DFT results

compound, space group, system, functional, remark, E_form [eV atom⁻¹], experimental value
trigonal Al₂B₄N₃As₃, No. 156, -, PET-MAD-S 1.6 (machine-learned potential), doubtful: it includes the strain energy of another functional's geometry, 0.23, -
Sr2TiSnO6, P4/mmm, -, DFT-LDA, -, -3.09, -
trigonal HfSiO₄, No. 164, -, LAK, -, -3.16, "HfSiO4 (I41/amd): formation enthalpy = -2050 kJ/mol (powder, 298 K, drop solution calorimetry)"
tetragonal SrBiS₂F, No. 129, -, PBEsol+D3(BJ), -, -2.02, -
CoRu3, R-3m, -, AM05, doubtful, 0.18, -
rhombohedral Al₄C₂Si, No. 160, -, PET-MAD-S 1.6 (machine-learned potential), doubtful: it relaxed to a cell whose proportions differ from the given one's by over 8%, 0.13, -
AgCu2Al, F-43m, -, DFT (PBEsol), -, -0.09, -
monoclinic HfVSe₄, No. 10, -, DFT (PBE), doubtful: it includes the strain energy of another functional's geometry, -0.96, -
monoclinic GaInN₂, No. 8, -, PBEsol+D3(BJ), doubtful: it includes the strain energy of another functional's geometry, -0.28, -
trigonal Zr₂S₃Se, No. 156, -, DFT-LDA, doubtful: it includes the strain energy of another functional's geometry, -1.60, -
tetragonal CuMnSb, No. 119, -, DFT (PBEsol), -, 0.23, -
tetragonal Cs₂PbZnBr₆, No. 123, -, r2SCAN meta-GGA, -, -1.53, -
trigonal BaSr₂Ti₃O₉, No. 164, -, r2SCAN meta-GGA, -, -3.48, -
orthorhombic CdAgCu, No. 74, -, rev-vdW-DF2, doubtful: it includes the strain energy of another functional's geometry, 0.06, -
Pd3Cd3Sb2, Pm, -, AM05, doubtful: it includes the strain energy of another functional's geometry, -0.26, -
trigonal MgZn₂O₃, No. 156, P3m1 order with 33% unlike pairs, BLYP, -, -2.08, -
hexagonal LiCaP, No. 189, -, DFT (PBE), -, -1.06, -
orthorhombic La₃TiSc₂O₉, No. 65, -, r2SCAN meta-GGA, -, -3.64, -
monoclinic Cd₄SSeTe₂, No. 6, -, DFT (PBE), doubtful: it includes the strain energy of another functional's geometry, -0.53, -
tetragonal BaAl₂TiO₆, No. 123, -, DFT (PBE), -, -2.48, -
monoclinic AuCu₇O₄, No. 12, -, PBE+D3(BJ), doubtful: it includes the strain energy of another functional's geometry, -0.26, -
SnGaSbTe₄, -, 2D sheet, SevenNet-0 (machine-learned potential), -, -0.22, -
rhombohedral SrSc₂ZrO₆, No. 155, -, DFT (PBE), doubtful: it includes the strain energy of another functional's geometry, -3.42, -
cubic Be₄TeSe₇, No. 216, -, PBE+D3(BJ), -, -0.22, -